Relaxed structures from a DFT study of ZnO (P63mc) with Ce on 2.08% of the Zn sites (8.8×10²⁰ cm⁻³); periodic array of neutral dopants, at the undoped r2SCAN lattice

They can include metastable forms, forms that only their symmetry keeps from distorting, and reference structures, such as a clean host or a free molecule. Many lattices were held, and may come from another functional.

A doped cell (1 Ce, 48 O and 47 Zn atoms, net moment 0.8 μB), relaxed in r2SCAN on the undoped crystal's lattice:
96
Lattice="0 0 -10.4233 -9.7064 -5.604 0 -9.7064 5.604 0" pbc="T T T"
Zn -12.989 -3.625 -10.409
Zn -9.659 -3.625 -10.409
Zn -17.675 -0.949 -10.409
Zn -14.56 -0.934 -10.412
Zn -8.089 -0.934 -10.412
Zn -4.973 -0.949 -10.409
Zn -13.015 1.771 -10.409
Zn -9.633 1.771 -10.409
O -6.479 -3.741 -8.465
O -11.324 -0.925 -8.465
O -6.463 1.863 -8.465
O -12.923 -3.744 -8.443
O -9.726 -3.744 -8.443
O -14.56 -0.934 -8.446
O -8.089 -0.934 -8.446
O -4.837 -0.947 -8.443
O -12.945 1.889 -8.443
O -9.703 1.889 -8.443
O -8.105 4.657 -8.443
O -1.618 -0.934 -8.266
Zn -8.09 -4.671 -7.83
Zn -12.936 -1.857 -7.824
Zn -9.713 -1.857 -7.824
Zn -6.478 -1.879 -7.824
Zn -14.573 0.934 -7.824
Zn -11.324 0.936 -7.83
Zn -8.076 0.934 -7.824
Zn -4.851 0.933 -7.83
Zn -6.464 3.725 -7.824
Zn -11.324 -4.624 -7.699
Zn -3.275 -1.891 -7.699
Zn -9.667 3.713 -7.699
O -8.085 -4.668 -5.86
O -12.938 -1.862 -5.856
O -9.71 -1.862 -5.856
O -6.474 -1.874 -5.856
O -14.567 0.934 -5.856
O -11.324 0.93 -5.86
O -8.082 0.934 -5.856
O -4.857 0.936 -5.86
O -6.468 3.73 -5.856
O -3.231 -1.865 -5.741
O -1.618 0.929 -5.741
O -9.711 3.739 -5.741
Zn -12.974 -3.715 -5.221
Zn -9.675 -3.715 -5.221
Zn -6.471 -3.736 -5.221
Zn -17.761 -0.917 -5.221
Zn -14.56 -0.934 -5.235
Zn -11.324 -0.934 -5.221
Zn -8.089 -0.934 -5.235
Zn -4.887 -0.917 -5.221
Zn -12.944 1.83 -5.221
Zn -9.704 1.83 -5.221
Zn -6.471 1.868 -5.221
Zn -1.618 -0.934 -5.108
O -14.56 -0.934 -3.265
O -8.089 -0.934 -3.265
O -12.977 -3.712 -3.249
O -9.672 -3.712 -3.249
O -6.473 -3.737 -3.246
O -17.757 -0.916 -3.249
O -11.324 -0.932 -3.246
O -4.892 -0.916 -3.249
O -12.946 1.826 -3.249
O -9.703 1.826 -3.249
O -6.469 1.867 -3.246
O -1.618 -0.934 -3.046
Zn -11.324 -4.566 -2.71
Zn -3.325 -1.92 -2.71
Zn -9.617 3.684 -2.71
Zn -8.08 -4.665 -2.604
Zn -16.153 -1.875 -2.625
Zn -6.496 -1.875 -2.625
Zn -12.948 -1.843 -2.625
Zn -9.701 -1.843 -2.625
Zn -14.578 0.916 -2.625
Zn -11.324 0.924 -2.604
Zn -8.07 0.916 -2.625
Zn -4.861 0.939 -2.604
O -11.324 -4.426 -0.707
O -3.447 -1.99 -0.707
O -6.526 -1.901 -0.65
O -12.941 -1.804 -0.65
O -9.708 -1.804 -0.65
O -14.616 0.903 -0.65
O -8.033 0.903 -0.65
O -9.495 3.614 -0.707
O -6.416 3.703 -0.65
O -8.136 -4.697 -0.62
O -4.806 0.907 -0.62
O -11.324 0.989 -0.62
Ce -1.618 -0.934 -0.089
Zn -6.501 -3.753 -0.013
Zn -11.324 -0.899 -0.013
Zn -6.441 1.851 -0.013
